formula	space group	system	theory	remark	result	expt.
InAu2Sb	#6	Zn(In), on 1 of 8 sublattice sites	DFT-r2SCAN	-	energy of substitution 0.40 eV	-
Sr2Ti2As2OF2	I4/mmm	(100) surface, 8.0 Å film	MS0	-	theoretical band gap 0.22 eV	-
RbO4Br (100)	#62	d_slab = 9.4 Å	N12-SX	-	theoretical lowest direct band-gap energy E_dir 5.780 eV	-
NaLi2AgI4 (100)	#121	d_slab = 6.6 Å	DFT-PBEsol	-	E_vac − E_CBM 3.20 eV	-
La4CoCl5	#12	Cl(i)^×, 30-site supercell	DFT-PBEsol	-	mean density of states in a window of roughly ±0.4 eV centred on EF 0.410 states/eV per atom	-
Sc3SnO (100)	#127	d_slab = 9.2 Å	DFT-r2SCAN	-	work function φ 2.66 eV	-
TaMn2S6	#12	two-dimensional (2D) nanosheet, layer number N = 1	DFT-HSE06	doubtful	work function φ 5.38 eV	-
BaZn2Al5 (100)	#71	d_slab = 4.2 Å	DFT-r2SCAN	-	work function φ 3.91 eV	-
cubic perovskite thallium manganese chloride	-	I(Cl), on 1 of 18 sublattice sites	DD-PBE0	-	theoretical max. energy gap near EF 4.710 eV; theoretical occupied-unoccupied gap 4.710 eV; net magnetic moment of the simulation cell (spin only) 0.000 μB; largest single-site spin moment (m_max) 4.564 μB	-
VPt5Ni6	Immm	-	DFT-HSE06	-	mean density of states in a window of roughly ±0.4 eV centred on EF 0.750 states/eV per atom	-
Sn2Ni4SeS5	#8	-	DFT-PBEsol	-	ρ 5.900 g cm⁻³; average nearest-neighbor distance ⟨dNN⟩ 2.307 Å; a-axis lattice constant 11.91 Å; b-axis length 6.727 Å; lattice constant c 4.998 Å; lattice angle β of the conventional cell 90.76 °	-
Fe3Co4Ga	#123	-	DFT-r2SCAN	-	mean density of states in a window of roughly ±0.4 eV centred on EF 0.250 states/eV per atom; near-EF spin polarization 21.20 %; largest single-site spin moment (m_max) 3.077 μB	-
LaAgCu (001)	#12	d_slab = 11.5 Å	WC	doubtful: it includes the strain energy of another functional's geometry	surface energy per unit area 1.20 J/m^2	-
PuCo2	#227	Ru(Co), doped with 25% ruthenium	DFT (LDA)	doubtful	mean density of states in a window of roughly ±0.4 eV centred on EF 2.327 states/eV per atom; near-EF spin polarization 64.01 %; net magnetic moment of the simulation cell (spin only) 7.006 μB; largest single-site spin moment (m_max) 4.586 μB	-
Hf2NiAl3	#166	-	DFT-PBEsol	-	mean density of states in a window of roughly ±0.4 eV centred on EF 0.808 states/eV per atom	-
SrAuP (001)	#198	d_slab = 9.8 Å	DFT-r2SCAN	-	surface energy per unit area 0.78 J/m^2	-
ScTi5N6	#12	V(N)^× (site 1 of 2), 36-site supercell	DFT-r2SCAN	-	mean density of states in a window of roughly ±0.4 eV centred on EF 0.391 states/eV per atom	-
ScPd2Ga (11-20)	#194	d_slab = 10.6 Å	r²SCAN+D3(BJ)	-	work function φ 4.22 eV	-
CuAl2-type diiron boride	-	-	DFT-r2SCAN	-	mean density of states in a window of roughly ±0.4 eV centred on EF 0.462 states/eV per atom; near-EF spin polarization -44.37 %; largest single-site spin moment (m_max) 2.496 μB	ordered moment = 1.9 μB (tetragonal CuAl2-type, for Fe)
TiAl2	#141	Sb(Ti), on 1 of 8 sublattice sites	MS-PBEl	doubtful: it includes the strain energy of another functional's geometry	energy of substitution 2.34 eV	-
IrPd3As8 (0001)	#148	d_slab = 10.4 Å	DFT-PBEsol	-	mean density of states in a window of roughly ±0.2 eV centred on EF 0.514 states/eV per atom	-
body-centered cubic gold	-	Sn(Au), on 1 of 54 sublattice sites	DFT-r2SCAN	-	mean density of states in a window of roughly ±0.4 eV centred on EF 0.305 states/eV per atom	-
GeSiN2O	Cc	(010) surface, 11.3 Å film	DFT (LDA)	-	IP 6.84 eV	-
TaNb2	-	(001) film, about 10 Å thick, with Hf for the outermost Nb	HSE12	doubtful	mean density of states in a window of roughly ±0.2 eV centred on EF 0.980 states/eV per atom	-